{"formula": "ordered In₀.₇₅Ga₀.₂₅S", "case": "sheet, strained +1% along both in-plane axes", "xc": "HSE03", "calculated VBM–CBM gap [eV]": 2.52}
{"formula": "Fe13Co3", "sg": "P4/mmm", "case": "+3% biaxial strain in the (001) plane", "xc": "PBE", "calculated VBM–CBM gap [eV]": 0.00}
{"formula": "WSTe", "sg": "#160", "xc": "LDA+SOC", "calculated VBM–CBM gap [eV]": 0.48}
{"formula": "ordered ZnS₀.₇₅Se₀.₂₅", "sg": "#156", "case": "[0001]–[11̄00] shear strain: +2.4%", "xc": "HSE06@PBE", "calculated VBM–CBM gap [eV]": 2.46}
{"formula": "Rb4Ca3CdCl12", "sg": "Im-3m", "xc": "HSE06@PBE", "calculated VBM–CBM gap [eV]": 6.18}
{"formula": "GeSi₂C₂Sn", "sg": "#44", "xc": "optB88-vdW", "calculated VBM–CBM gap [eV]": 0.00}
{"formula": "InGaS3", "sg": "Cm", "case": "+0.75% biaxial strain in the (010) plane", "xc": "HSE06@PBE", "calculated VBM–CBM gap [eV]": 1.84, "experiment": "unstrained InGaS3 (P61): band gap 2.73 eV (imaging spectroscopic ellipsometry)"}
{"formula": "InGaAlN3", "sg": "Cm", "xc": "r²SCAN+rVV10", "calculated VBM–CBM gap [eV]": 1.53}
{"formula": "TiSi3O8", "sg": "P3m1", "case": "+1.2% uniaxial strain along [1-100]", "xc": "LDA", "calculated VBM–CBM gap [eV]": 4.20}
{"formula": "In₂Sb₂SeTe₅", "sg": "#8", "xc": "HSEsol", "calculated VBM–CBM gap [eV]": 0.00}
{"formula": "WMo3S8", "sg": "P-6m2", "case": "+0.75% uniaxial strain along [11-20]", "xc": "GFN1-xTB (tight binding)", "calculated VBM–CBM gap [eV]": 0.98}
{"formula": "Rb2K3Cl5", "sg": "C2/m", "case": "+1.2% biaxial strain in the (010) plane", "xc": "optB88-vdW", "calculated VBM–CBM gap [eV]": 5.04}
{"formula": "α-Si3N4", "sg": "P31c", "case": "+0.8% biaxial strain in the (11-20) plane", "xc": "HSE06@PBE", "calculated VBM–CBM gap [eV]": 6.11, "experiment": "unstrained Si3N4 (P31c): optical gap 5.6 eV (powder, diffuse reflectance edge)"}
{"formula": "BN", "sg": "Fm-3m", "xc": "GW (G0W0@PBE)", "calculated VBM–CBM gap [eV]": 1.46, "experiment": "BN (hexagonal, P63/mmc): band gap 6.4 eV (approximate)"}
{"formula": "MoS2", "case": "sheet", "xc": "GFN1-xTB (tight binding)", "calculated VBM–CBM gap [eV]": 1.24}
{"formula": "Sn₇Si₅", "sg": "#156", "xc": "LAK", "calculated VBM–CBM gap [eV]": 0.00}
{"formula": "FeNi₂O₄", "sg": "#227", "case": "biaxially strained by -1.5% in the (001) plane", "xc": "revPBE", "remark": "doubtful", "calculated VBM–CBM gap [eV]": 0.00}
{"formula": "ReSb₄", "sg": "#2", "case": "(100) plane strained biaxially by +1%, remaining dimensions unchanged", "xc": "PBE", "calculated VBM–CBM gap [eV]": 0.00}
{"formula": "potassium metagallate (KGaO₂)", "sg": "#227", "case": "under an applied pressure of 5 GPa", "xc": "r2SCAN", "calculated VBM–CBM gap [eV]": 3.27}
{"formula": "GaIn2N3", "sg": "P3m1", "xc": "r²SCAN0", "calculated VBM–CBM gap [eV]": 1.85}
{"formula": "Ga₂SiO₅", "sg": "#62", "case": "biaxially strained by -3% in the (010) plane", "xc": "HSE06@PBE", "calculated VBM–CBM gap [eV]": 5.16}
{"formula": "HfTi4N5", "sg": "I4/m", "case": "-2.4% uniaxial strain along [100]", "xc": "PBE", "calculated VBM–CBM gap [eV]": 0.00}
{"formula": "LaMnRuSi2", "sg": "I-4m2", "case": "-1.5% uniaxial strain along [100]", "xc": "PBEsol", "calculated VBM–CBM gap [eV]": 0.00}
{"formula": "MgZnO2", "sg": "R3m", "case": "-4.5% biaxial strain in the (0001) plane", "xc": "HSE06@PBE", "calculated VBM–CBM gap [eV]": 3.40, "experiment": "Mg0.5Zn0.5O (alloy): band gap 4.5 eV (film, metastable solid solution)"}